## CdHgSSe (P3m1), +2% (0001) biaxial strain
LDA results
atomic volume: 26 Å3/atom

## Na<sub>2</sub>Be<sub>2</sub>O<sub>3</sub> (P2<sub>1</sub>/c), +3.38% [001]/[010] shear strain
r2SCAN results
softest optical mode frequency at q = 0 (negative if unstable): 97.79 cm⁻¹

## Lu<sub>4</sub>Sb<sub>3</sub>P (Pm-3m)
PBEsol results
remark: doubtful
G<sub>VRH</sub>: 48.75 GPa
VRH Young's modulus: 119.9 GPa
stiffness matrix element C11: 187.7 GPa
stiffness matrix element C12: 17.13 GPa
stiffness matrix element C44: 32.92 GPa
Hill-averaged Poisson ratio: 0.230

## Pt<sub>2</sub>CuAl (P4/mmm)
PBEsol results
a: 3.944 angstrom
c-axis length: 3.500 angstrom
D<sub>calc</sub>: 14.66 g cm⁻³
mean NN distance: 2.636 angstrom
shortest Cu nearest-neighbour distance: 2.636 angstrom
largest Cu–ligand distance in the first coordination shell: 2.789 angstrom

## rock salt NaBr
PBEsol results
mean electronic dielectric constant ε<sub>∞</sub>: 2.938
n<sub>avg</sub> (long-wavelength limit, mean over directions): 1.714
linear birefringence (e-ray index minus o-ray index): 0.000
measured: electronic permittivity = 2.64 (square of refractive index), refractive index = 1.6412 (at 589.3 nm)

## Ge<sub>5</sub>Si<sub>7</sub> (Cm), +0.5% (001) biaxial strain
Tersoff (force field) results
elastic strain energy: 0.487 meV atom⁻¹
mean in-plane stress σ<sub>∥</sub> (positive = tensile): 0.757 GPa

## HfTiS<sub>4</sub> (P-3m1), +1% (0001) biaxial strain
revTPSS results
calculated E<sub>g</sub>^dir: 0.340 eV

## HgBe<sub>7</sub>S<sub>6</sub>Te<sub>2</sub> (P3m1)
SevenNet-0 (machine-learned potential) results
enthalpy of formation: -0.7 eV/atom

## Hf<sub>6</sub>TaC<sub>7</sub> (R-3m)
PBE results
average DOS within approximately ±0.4 eV of the Fermi level: 0.190 states/eV per atom

## InSe, sheet, +3% biaxial strain in its plane
PBE results
elastic strain energy: 11.77 meV atom⁻¹
mean normal membrane stress (tension positive): 1.658 N/m

## LaYTa<sub>2</sub>O<sub>8</sub> (P2), +4.5% [010]/[100] shear strain
HSE06@PBE results
calculated E<sub>g</sub>^dir: 6.105 eV

## GeSi3O8 (Immm)
r2SCAN results
softest optical mode frequency at q = 0 (negative if unstable): 214.8 cm⁻¹

## Sr2HfZrO6 (P4/mcc)
SevenNet-l3i5 (machine-learned potential) results
atomic volume: 14 Å3/atom

## BaFe<sub>2</sub>TiO<sub>6</sub> (P4/mmm)
PBEsol results
remark: doubtful
enthalpy of formation: -1.8 eV/atom

## hexagonal close-packed Al, relaxed from hcp
PBEsol results
atomic volume: 16 Å3/atom
measured: Al (Fm-3m): volume = 16.41 Å³/atom (diffraction)

## BiSb<sub>3</sub>S<sub>6</sub>, 2D form
LDA results
CBM effective mass: 0.46 m_e

## SrSiSb (R3), at 1.5 GPa
PET-MAD-S 1.6 (machine-learned potential) results
atomic volume: 29 Å3/atom

## Ti<sub>3</sub>VSi<sub>2</sub>Ge<sub>2</sub> (Pmmm), P = 12 GPa
PET-OMAD-S (machine-learned potential) results
atomic volume: 13 Å3/atom

## La2RhZn (P4/mmm)
PET-OMat-S (machine-learned potential) results
stiffness matrix element C11: 93.34 GPa
stiffness matrix element C12: 46.78 GPa
stiffness matrix element C13: 43.40 GPa
stiffness matrix element C33: 75.52 GPa
stiffness matrix element C44: -11.57 GPa

## NdZn<sub>2</sub>Si<sub>2</sub> (I4/mmm), P = 2 GPa
PBEsol results
average DOS within approximately ±0.2 eV of the Fermi level: 1.453 states/eV per atom
spin polarisation near the Fermi level: 69.33 %
largest local magnetic moment (spin contribution): 3.101 μ_B

## In<sub>2</sub>GaP<sub>3</sub> (P3m1), +1% (0001) biaxial strain
PBEsol results
CBM effective mass: 0.06 m_e

## Cd<sub>2</sub>WMoO<sub>8</sub> (P2), uniaxially strained by +2.4% along [001], zero transverse strain
HSE06 results
calculated E<sub>g</sub>^dir: 3.900 eV

## Mo<sub>2</sub>SSe<sub>3</sub> (P-3m1), +1.6% (0001) biaxial strain
PBE+D3(BJ) results
lattice strain Δd/d<sub>0</sub> of the (0001) planes: -0.616 %

## Mo<sub>3</sub>InS<sub>3</sub> (P6<sub>3</sub>/m)
r2SCAN results
stiffness matrix element C44: 15.42 GPa
Hill-averaged Poisson ratio: 0.289
aggregate compressional wave velocity V<sub>P</sub>: 3.442 km/s
speed of sound (shear waves, polycrystal): 1.874 km/s
Debye temperature from elastic constants: 226.2 K

## Ba<sub>6</sub>Y<sub>2</sub>Cr<sub>4</sub>O<sub>15</sub> (C2)
PBE+U results
total magnetic moment per atom: 0.0 μ_B/atom

## Li<sub>4</sub>Cd<sub>2</sub>SnGeS<sub>8</sub> (Pm), P = 2 GPa
MACE-MPA-0 (machine-learned potential) results
atomic volume: 22 Å3/atom

## In<sub>5</sub>Al<sub>2</sub>N<sub>7</sub> (C2)
PET-OMat-S (machine-learned potential) results
G<sub>VRH</sub>: 69.04 GPa
VRH Young's modulus: 177.2 GPa

## HfZrGe<sub>2</sub>O<sub>8</sub> (I-4), +2% (100) biaxial strain
HSE06@PBE results
calculated E<sub>g</sub>^dir: 5.624 eV

## SnSi<sub>7</sub> (P-43m)
r2SCAN results
incompressibility: 87 GPa

## In<sub>5</sub>GaN<sub>6</sub> (Cm)
MACE-MPA-0 (machine-learned potential) results
atomic volume: 15 Å3/atom

## InGa<sub>3</sub>Se<sub>2</sub>S<sub>2</sub> (P3m1), uniaxial strain ∥ [1-100]: -3%
PBE+D3(BJ) results
elastic strain energy: 5.739 meV atom⁻¹
uniaxial tensile stress (negative in compression): -2.540 GPa

## IrPt7 (Cmmm)
r2SCAN results
average DOS within approximately ±0.2 eV of the Fermi level: 1.573 states/eV per atom